Task: estimate the r2SCAN result for Nb$_{3}$Ir$_{3}$As$_{4}$ in R3m, rhombohedral.
Answer: volume per atom 19.3 Å³ per atom

Task: estimate the r2SCAN result for NaCa2 in I4/mmm.
Answer: volume per atom 41.0 Å³ per atom

Task: estimate the PBEsol result for Ni5Be4Si3 in R-3m.
Answer: volume per atom 10.4 Å³ per atom

Task: estimate the PBE result for BaYbIn4 in P-6m2.
Answer: volume per atom 30.6 Å³ per atom

Q: What does r2SCAN give for MgCd in Pmma, orthorhombic?
A: The volume per atom is 20.9 Å³ per atom.
In experiments on it, the volume is 21.31 Å³/atom (diffraction).

Q: What does r2SCAN give for CsCd$_{4}$As$_{3}$ in P4/mmm, tetragonal?
A: The volume per atom is 28.1 Å³ per atom.
Experiment gives it a volume of 27.29 Å³/atom (200 K, diffraction).

Q: What does PBEsol give for wurtzite LiI?
A: The volume per atom is 31.8 Å³ per atom.
When LiI (Fm-3m) is measured, the volume is 27.00 Å³/atom (diffraction).

Q: What does HSE06 give for TlAgS in Pnma, orthorhombic?
A: The volume per atom is 25.3 Å³ per atom.